With PW91, we obtain for an isolated sheet of MoSeTe a calculated band-gap energy of 1.40 eV.

Calculations on NbCl2Br2 (Cm, no. 8) (at 3 GPa) with PBE0@PBE yield a calculated smallest valence-to-conduction band gap at the same k-point of 2.449 eV.

With MACE-MPA-0 (machine-learned potential), we obtain for GaSb (R-3m, no. 166) a V/N of 30.1 A^3/atom.

Calculations on Ti3VO8 (Cmmm, no. 65) (+2.4% biaxial strain in the (001) plane) with GGA-PBE yield a maximum atom-resolved spin moment of 0.827 μB.

With PET-OMat-S (machine-learned potential), we obtain for BaEuZr2O6 (P4/mmm, no. 123) a V/N of 14.8 A^3/atom.

With PET-OMAD-S (machine-learned potential), we obtain for NaAsF6 (Fm-3m, no. 225) a polycrystalline shear modulus in the Voigt-Reuss-Hill approximation of 8.59 GPa, a Hill Young's modulus EH of 22.64 GPa, a stiffness matrix element C11 of 50.26 GPa, a stiffness matrix element C12 of 5.76 GPa, a stiffness matrix element C44 of 3.97 GPa and a Poisson's ratio (Voigt–Reuss–Hill average) of 0.317.

With WC, we obtain for HfZrCSe (R3m, no. 160) (+1.2% biaxial strain in the (0001) plane) an elastic strain energy of 4.557 meV atom⁻¹ and a half-trace of the in-plane stress tensor (compression negative) of 3.727 GPa.

With GGA-PBE, we obtain for PtNi7Ge7Si (Cm, no. 8) (+1.6% biaxial strain in the (001) plane) a mean density of states in a window of roughly ±0.4 eV centred on EF of 0.328 states/eV per atom.

With r²SCAN, we obtain for D019 Ti3Ga (P6_3/mmc, no. 194) (+1.5% uniaxial strain along [11-20], other dimensions held) an elastic strain energy of 1.991 meV atom⁻¹ and a uniaxial stress σ (positive in tension) of 2.700 GPa.

With r2SCAN+D3(BJ), we obtain for TaMo3S7Te (Cm, no. 8) (-1.5% biaxial strain in the (100) plane, other dimensions held) a calculated band-gap energy of 0.00 eV.

As measured, CuAlSe2 (I-42d) has a volume of 21.54 Å³/atom (diffraction). Calculations on CuAlSe2 (Amm2, no. 38) with DFT-LDA yield a V/N of 19.4 A^3/atom.

Calculations on SrCaRu2O6 (I-42m, no. 121) with GGA-PBEsol yield a V/N of 11.6 A^3/atom.